Crystal; Space group; System; Method; Result; measured
rhombohedral ScGa3S6; R3; -; HSE06, with r2SCAN's spin-orbit correction; calculated bandgap of the PV cell absorber 1.97 eV; -
Tl3PmS3; P21/m; (201) surface; r2SCAN+rVV10; surface formation energy 0.24 J/m2; -
ZrZn; Pm-3m; -; DFT-r2SCAN; "ρ 7.08 g/cm³; energy above the convex hull of competing phases -30 meV atom⁻¹; atomization energy per atom 3.89 eV/atom; density of states at the Fermi level 0.16 per eV per atom"; -
quadruple perovskite LaCu3Fe4O12; -; -; DFT-r2SCAN; average volume per atom 9.9 Å3/atom; volume = 10.21 Å³/atom (100 K, diffraction)
hexagonal Ta4GaC3; P63/mmc; -; DFT-r2SCAN; "modulus of elasticity in shear 158 GPa; Young modulus 392 GPa"; -
(001) tetragonal Hg3BeS4 surface; I-42m; -; DFT-r2SCAN; valence band maximum below the vacuum level 5.78 eV; -
In4SeS5; Imma; (110) surface; DFT-r2SCAN; surface formation energy 0.38 J/m2; -
CsCd4As3; P4/mmm; -; DFT-HSE06; calculated E_g 0.82 eV; -